When hexagonal LuGaO3 [P6_3cm] is calculated with PBE0, the magnetic moment is 0.00 Bohr magnetons per atom. When MgGe2O5 [Pbam] is calculated with r²SCAN, the mass per unit volume is 5.15 g/cm3, the formation energy with respect to competing phases is 63 meV/atom and the cohesive energy per atom is 5.05 eV per atom. We ran r²SCAN on the trigonal TmAgTe2 (10-12) surface [P-3m1] and found that its surface formation energy is 0.37 J m-2. When tetragonal UAlGe2 [P4/mmm] (gap: HSE06, wavelength: 248, period: 100, width: 30, height: 150) is calculated with r2SCAN, with independent particles, the Re(ñ) of the film at 248 nm is 2.30 and the k (film, λ = 248 nm) is 2.63. We ran r²SCAN on orthorhombic Y2HfO5 [Cmcm] and found that its average volume per atom is 15.5 Å^3/atom. When Ga3BN4 [Cm] (start: r²SCAN, carriers: holes) is calculated with G₀W₀@r2SCAN, with spin-orbit coupling where it matters, at 300 K, the DOS mass of holes mdh from G0W0 quasiparticle bands is 1.15 mₑ. We ran HSE06 on trigonal YbMg2Bi2 [P-3m1] and found that its calculated Eg (direct) is 0.83 eV. Experiment gives it a band gap of 0.2 eV (powder, thermal gap from Arrhenius fit of intrinsic resistivity). When orthorhombic Zn2PN3 [Cmc2_1] is calculated with r²SCAN, the magnetic moment is 0.00 Bohr magnetons per atom. When Cs2VF6 [Cmcm] is calculated with r2SCAN+U, the ΔHf is -3.18 eV per atom. We ran Slack's formula on r2SCAN's elastic constants on Zn2SiO4-III [Pnma] and found that its κL (Slack, 300 K) is 1.99 W/(m·K). When orthorhombic ScRu2B3 [Cmcm] is calculated with r²SCAN, the calculated bandgap is 0.00 eV. When cubic ordered Ga0.25Al0.75 [Pm-3m] is calculated with r2SCAN+rVV10, the ΔHf is 0.05 eV per atom. When LiHgVO4 [Cmcm] (temperature: 300) is calculated with r2SCAN+rVV10, the phonon thermal conductivity along the c axis at room temperature from r2SCAN Boltzmann transport calculations is 3.66 W/(m·K). We ran r2SCAN+rVV10 on monoclinic Bi2ScS4Br [C2/m] and found that its average volume per atom is 23.9 Å^3/atom. When t-HfO2 is calculated with Boltzmann equation in r2SCAN, the off-diagonal fraction κOD/κL at room temperature (BTE, r2SCAN) is 12.02 %, the ratio of largest to smallest principal lattice thermal conductivity at room temperature from the phonon Boltzmann equation at the r²SCAN level is 1.20, the lattice thermal conductivity along the least conductive direction at room temperature (r2SCAN) is 3.47 W/(m·K), the mean phonon Γ/ω at room temperature (r2SCAN BTE) is 7.24 % and the mean κ_lat at room temperature obtained by solving the phonon Boltzmann equation with r2SCAN force constants is 3.92 W/(m·K). Experiment gives HfO2 (monoclinic, P21/c) a thermal conductivity of 1.14 W/(m K). When the monoclinic Mn3Pd7 (20-1) surface [C2/m] is calculated with r2SCAN+rVV10, the electron work function is 4.65 eV. When cubic YGa3 [Pm-3m] is calculated with r²SCAN, the mass per unit volume is 6.46 g/cm3, the formation energy with respect to competing phases is 53 meV/atom, the cohesive energy per atom is 3.70 eV per atom and the DOS at EF is 0.43 per eV per atom. When rhombohedral CuGePS [R3m] is calculated with HSE06, the calculated Eg (direct) is 0.76 eV. We ran G₀W₀@r2SCAN (with r2SCAN's spin-orbit coupling added) on Lu3AlO6 [R-3] and found that its calculated G0W0+SOC direct band gap is 6.76 eV and its calculated G0W0+SOC direct–fundamental gap difference is 0.11 eV. When the cubic Cs2NaAsBr6 (100) surface [Fm-3m] is calculated with r2SCAN+rVV10, the surface formation energy is 0.25 J m-2. When trigonal Mn4Ta2O9 [P-3c1] is calculated with r2SCAN+U, the magnetic moment is 0.00 Bohr magnetons per atom. When tetragonal Ga2SbSe4 [P4/nnc] is calculated with HSE06+D3, the calculated Eg (direct) is 2.47 eV, the mass per unit volume is 5.53 g/cm3 and the formation energy with respect to competing phases is 7 meV/atom. When Hf2MoO6 [P-1] is calculated with r2SCAN+U, the thermal-conductivity-weighted median phonon mean free path Λ50 at room temperature (Boltzmann transport, r2SCAN with Hubbard U) is 73.8 nm and the relative weight of four-phonon processes in the scattering of heat-conducting phonons at room temperature (r2SCAN+U Boltzmann transport) is 2.3 %. We ran r²SCAN on the (001) surface of Sc3Ti2N4 [C2/m] and found that its surface formation energy is 2.26 J m-2.